Computed values

Formula & Space group & Case & Method & Remark & Result & observed \\
\hline
Cu$_9$Ge & No. 123 & - & r²SCAN & - & theoretical density 8.66 g/cc; energy above the convex hull of competing phases 93 meV/atom; E$_{coh}$ per atom 3.80 eV per atom; N(E$_F$) 0.29 per eV per atom & - \\
TaMoCrC & No. 129 & - & r²SCAN & - & maximum local moment m$_{max}$ 2.85 μ_B; spontaneous magnetization 0.00 T; spin polarization ratio at the Fermi energy (absolute value) 0.00 % & - \\
V$_4$MnFe$_3$ & No. 123 & - & r²SCAN & - & net spin moment 0.66 μB/atom & - \\
Mo5O14Cl2 & P21 & - & r²SCAN+rVV10 & - & shear modulus 26 GPa; modulus of elasticity 58 GPa & - \\
Ti$_2$VCoZnSi & No. 129 & - & r²SCAN & - & net spin moment 0.15 μB/atom & - \\
SbSiTe4 & P-3 & - & r²SCAN+rVV10 & - & mean atomic volume 32.4 Å3/atom & - \\
NdMnSbO & No. 129 & - & HSE & 4f levels left out & calculated smallest direct gap 1.46 eV & - \\
MnCrHf$_4$Nb$_2$N$_6$ & No. 99 & double counting: following, bands: pbesol, kelvin: 600 & PBEsol+DMFT at 600 K, paramagnetic & - & paramagnetic DMFT band gap 0.0 eV; DMFT persistent local moment 1.84 μ_B; DMFT local moment μ$_{loc}$ (instantaneous) 2.57 μ_B & - \\
LiCuIn$_2$Te$_4$ & No. 7 & - & r²SCAN+rVV10 & - & net spin moment 0.00 μB/atom & - \\
NiIn2O5 & C2/c & - & r²SCAN+U & - & theoretical density 6.95 g/cc; energy above the convex hull of competing phases 152 meV/atom & - \\
TiW$_7$ & No. 229 & (321) slab & r²SCAN & - & surface energy 3.71 J/m² & - \\
Ba$_2$Ni$_2$O$_5$ & No. 155 & - & r²SCAN+U & - & calculated E$_{gap}$ 2.02 eV & - \\
Ti$_2$TaS$_5$ & No. 39 & - & r²SCAN+rVV10 & - & net spin moment 0.00 μB/atom & - \\
TiNb$_5$Mn$_9$Sn$_5$ & No. 82 & double counting: fixed, bands: r2scan, kelvin: 600 & r²SCAN+DMFT at 600 K with a fixed double counting, paramagnetic & - & paramagnetic DMFT band gap 0.0 eV; maximum single-axis long-lived local moment of the paramagnetic phase from DMFT 1.03 μ_B; maximum root-mean-square z component of the instantaneous local moment in DMFT 2.30 μ_B & - \\
Zr$_{2}$GaMn$_{2}$YN$_{6}$ & Cm & (010) surface & r²SCAN & - & surface energy 1.78 J/m² & - \\
Hf$_3$B & No. 63 & - & r²SCAN & - & net spin moment 0.00 μB/atom & - \\
Fe$_2$O(O$_2$)$_2$ & No. 97 & (211) slab & r²SCAN+U & may be polar & surface energy 0.67 J/m² & - \\
AuSn$_2$SiAs$_3$ & No. 1 & - & r²SCAN+rVV10 & - & theoretical density 7.04 g/cc; energy above the convex hull of competing phases 50 meV/atom; E$_{coh}$ per atom 3.61 eV per atom; N(E$_F$) 0.26 per eV per atom & - \\
NiSe$_4$ & No. 139 & - & r²SCAN+rVV10 & - & net spin moment 0.00 μB/atom & - \\
Ti$_2$RhCu$_2$Ge$_2$Si$_2$ & No. 59 & - & r²SCAN & - & theoretical density 6.51 g/cc; energy above the convex hull of competing phases 130 meV/atom; E$_{coh}$ per atom 4.82 eV per atom; N(E$_F$) 0.33 per eV per atom & - \\
NbMnGe & No. 189 & - & r²SCAN & - & calculated E$_{gap}$ 0.00 eV & - \\
YPtTiTe$_5$ & No. 36 & - & r²SCAN+rVV10 & - & mean atomic volume 27.2 Å3/atom & - \\
BaCl2 & P-62m & (10-10) surface & r²SCAN+rVV10 & - & surface energy 0.43 J/m² & - \\
Cs$_4$NaPbNS$_3$ & No. 12 & - & r²SCAN & - & mean atomic volume 39.5 Å3/atom & - \\
C54 TiGe$_2$ & - & spin polarisation off & r²SCAN & - & mean atomic volume 15.8 Å3/atom & TiGe2 (Fddd): volume 15.97 Å³/atom (diffraction) \\
MoMn3AlAs4 & Pmn21 & - & r²SCAN+rVV10 & - & calculated E$_{gap}$ 0.00 eV & - \\
CsIrZnH6 & Pnma & no spin & r²SCAN & - & mean atomic volume 12.0 Å3/atom & - \\
BaHfSeS$_2$ & No. 19 & - & HSE06 with spin-orbit coupling & - & ΔE$_g$ (smallest vertical gap minus band gap, HSE06 with SOC) 0.04 eV; HSE06 band gap reduction due to spin-orbit coupling 0.18 eV & - \\
ordered BiTe$_{0.5}$Se$_{2.5}$ & No. 2 & - & r²SCAN & - & ΔE$_f$ -0.26 eV per atom & - \\
PtGaSbS$_6$ & No. 13 & spin polarisation off & r²SCAN+rVV10 & - & theoretical density 5.16 g/cc; E$_{coh}$ per atom 3.78 eV per atom & - \\
ZnCo$_4$S$_5$ & No. 119 & - & r²SCAN & - & mean atomic volume 18.2 Å3/atom & - \\
YFeCo4 & F-43m & - & revTPSS & - & net spin moment 1.43 μB/atom & - \\